Computed values

Y3Sb2Te (P-3m1)
functional: PET-OMat-S (machine-learned potential)
bulk modulus B_0: 60 GPa

BaCaScNbO6 (F-43m)
functional: DFT (LDA)
⟨ε_∞⟩: 5.226
directionally averaged long-wavelength refractive index: 2.286
signed birefringence (n_ε − n_ω): 0.000

LaCu2GaGe (I4mm), lattice fixed to that of LaRh2GaGe
functional: DFT-PBEsol
calculated E_gap: 0.0 eV

Sc3In3Ga2N8 (P2/m), biaxially strained by +2.4% in the (010) plane
functional: DFT-PBEsol
lowest q = 0 optical phonon frequency ν_opt (minus sign if imaginary): -82.91 cm-1
⟨ε_∞⟩: 10.00
directionally averaged long-wavelength refractive index: 3.162

ordered Ba0.5Ca0.5Se (P63/mmc)
functional: HISS
calculated E_gap: 3.0 eV

KTO (Pm-3m), under +3.6% shear between [001] and [110]
functional: DFT-PBEsol
⟨ε_∞⟩: 5.468
directionally averaged long-wavelength refractive index: 2.338
experiment: unstrained KTaO3 (Pm-3m): electronic permittivity = 4.3 (single crystal, infrared reflectivity); unstrained KTaO3 (cubic perovskite, Pm-3m): refractive index = 2.24 (single crystal, paraelectric phase)

PdNi2Cd3 (P4/mmm)
functional: DFT-r2SCAN
lattice parameter a: 2.975 Å
unit-cell parameter c: 10.44 Å
density ρ: 10.08 g/cc
average distance from each atom to its closest neighbor: 2.708 Å
mean separation ⟨d⟩ between cadmium and its 13 closest neighbors: 2.853 Å

WMoRu5Rh (Amm2)
functional: DFT-r2SCAN
average DOS within approximately ±0.2 eV of the Fermi level: 0.783 states/eV per atom

MoMn2Pt (P4/mmm)
functional: DFT-PBEsol
bulk modulus B_0: 265 GPa

Cu2GeSTe2 (Imm2)
functional: BEEF-vdW
average DOS within approximately ±0.2 eV of the Fermi level: 0.308 states/eV per atom

AgCuCdGeSe4 (I-4)
functional: DFT-HSE06
formation enthalpy: -0.4 eV/atom

Cd2Si2P3As (C2)
functional: DFT-HSE06
formation enthalpy: -0.3 eV/atom